Q: What does PW91+SOC give for Sr in Im-3m?
A: The computed band gap is 0.0 eV.
As measured, Sr (phase not stated) has a band gap of 0 eV (metallic, no gap).

Task: estimate the PBEsol result for Mg2Co3Ni3C2 in P-4m2.
Answer: volume 11 Å³ per atom

Q: What does PBEsol give for C14 ZrMn2 (spins alternating (11-20) planes)?
A: The density of states within about 0.4 eV of the Fermi level is 1.396 states/eV per atom, the largest spin moment on one atom is 0.018 μB and the energy relative to the ferromagnetic start is 2.59 meV per Mn atom.

Task: estimate the PBEsol result for yttrium phosphide (YP) in Fm-3m.
Answer: lattice constant a 5.603 Å, density 4.528 g/cm³, mean distance to the nearest neighbour 2.801 Å and shortest distance from Y to another atom 2.801 Å
In experiments on it, a = 5.661 Å (X-ray diffraction) and the density is 4.388 g/cm³ (X-ray).

Task: estimate the PBE result for Ca6PAsCl6 in P4/mmm.
Answer: mean electron mass 0.46 electron masses

Q: What does LDA give for GaAl2B3As6 in P3m1?
A: The energy of formation is 0.0 eV per atom.

Task: estimate the PBE result for ZrTa5C6 in P-3m1 (-1% biaxial strain in the (0001) plane).
Answer: lattice constant a 3.160 Å, lattice constant c 15.75 Å, density 13.03 g/cm³, mean distance to the nearest neighbour 2.237 Å, shortest distance from Ta to its first shell of neighbours 2.220 Å and longest distance from Ta to its first shell of neighbours 2.243 Å

Q: What does PBEsol give for hafnium silicon selenide (HfSiSe) in P4/nmm?
A: The lowest optical phonon at the zone centre (negative if imaginary) is 90.74 cm⁻¹.

Q: What does r²SCAN give for ordered HfTa0.5Nb0.5N2 in P-6m2?
A: The density of states within about 0.2 eV of the Fermi level is 0.338 states/eV per atom.

Q: What does HSEsol give for YGaAl2N4 in Pm (on the lattice of InGaAl2N4)?
A: The computed smallest direct gap is 4.239 eV.

Q: What does GFN1-xTB (tight binding) give for Ge2SiC in P-6m2 (at 0.5 GPa)?
A: The lowest optical phonon at the zone centre (negative if imaginary) is -198.4 cm⁻¹.

Task: estimate the revPBE result for SrSnSi2 in P4/mmm (at 0.5 GPa) (remark: doubtful).
Answer: mean Fermi velocity 6.079 10⁵ m/s

Task: estimate the WC result for Pd4BC in I422.
Answer: density of states within about 0.2 eV of the Fermi level 0.413 states/eV per atom

Task: estimate the PBE result for SrMn2As2 in P-3m1 (-1.6% biaxial strain in the (0001) plane).
Answer: volume 22 Å³ per atom

Q: What does HSE06@PBE give for MgCd5S6 in P3m1?
A: The computed band gap is 2.3 eV.

Task: estimate the PBE result for Cs2PbZnBr6 in P4/mmm (remark: doubtful: it includes the strain energy of another functional's geometry).
Answer: energy of formation -1.4 eV per atom

Task: estimate the LDA result for TiMo2NbS8 in P3m1 (-3% uniaxial strain along [1-100]).
Answer: density of states within about 0.4 eV of the Fermi level 0.297 states/eV per atom

Task: estimate the PBE+D3(BJ) result for ordered In0.25Ga0.75Te0.25Se0.75 in P3m1.
Answer: lattice constant a 3.900 Å, lattice constant c 16.39 Å, density 5.293 g/cm³, mean distance to the nearest neighbour 2.545 Å, shortest distance from In to its first shell of neighbours 2.613 Å and longest distance from In to its first shell of neighbours 2.781 Å

Task: estimate the PBE+D3 result for Sr2PbSnO6 in I4/m (at 6 GPa).
Answer: hole mass (harmonic mean over directions) 1.533 m_e

Task: estimate the LDA result for CoCu in P-6m2.
Answer: density of states within about 0.2 eV of the Fermi level 1.185 states/eV per atom, mean Fermi velocity 2.755 10⁵ m/s, spin polarisation near the Fermi level -64.27 % and largest spin moment on one atom 1.395 μB

Task: estimate the MACE-MPA-0 (machine-learned potential) result for ordered Ga0.4Al0.6P0.8As0.2 in Imm2 (remark: without LO-TO splitting).
Answer: top optical phonon 434 cm⁻¹

Q: What does PBE give for HfZrNbN3 in Imm2 (+0.8% biaxial strain in the (001) plane)?
A: The longest distance from Hf to its first shell of neighbours is 2.267 Å and the strain normal to the (001) plane is -0.658 %.

Q: What does optB88-vdW give for Mg2Cu5 in I4/mmm (+1.5% biaxial strain in the (001) plane)?
A: The density of states within about 0.2 eV of the Fermi level is 0.327 states/eV per atom.

Q: What does r²SCAN+D3(BJ)-ATM give for InGaS2 in P-6m2?
A: The volume is 24 Å³ per atom.

Q: What does PBEsol give for a two-dimensional crystal of GST124 (GeSb2Te4) (-1% uniaxial strain in its plane, at right angles to a shortest lattice vector) (remark: doubtful)?
A: The ionization potential is 4.5 eV.

Task: estimate the PBE result for Ag3Sb in Pm-3m.
Answer: lowest optical phonon at the zone centre (negative if imaginary) 77.04 cm⁻¹

Q: What does PET-OMat-S (machine-learned potential) give for Y2MnIrPb2 in P-4m2?
A: The bulk modulus is 70 GPa.

Q: What does HSE06 give for Pb2ZrTiO6 in P4mm?
A: The computed smallest direct gap is 3.825 eV.

Q: What does r²SCAN give for titanium dioxide (TiO2) in P6422?
A: The energy of formation is -3.2 eV per atom.
Experiment gives TiO2 (phase not stated) a formation enthalpy of -939.7 kJ/mol (298.15 K).

Q: What does PBE+D3(BJ) give for HfNbSn2Se8 in Cm (on the lattice of HfNbSn2S8)?
A: The mean distance to the nearest neighbour is 2.613 Å and the mean distance from the Se site to its 3 nearest neighbours is 2.648 Å.

Q: What does MACE-MPA-0 (machine-learned potential) give for MoPt5 in Cm (+3% biaxial strain in the (001) plane)?
A: The volume is 16 Å³ per atom.

Task: estimate the revPBE+D3(BJ) result for ordered Sn0.25Si0.75O2 in P3m1.
Answer: computed smallest direct gap 3.067 eV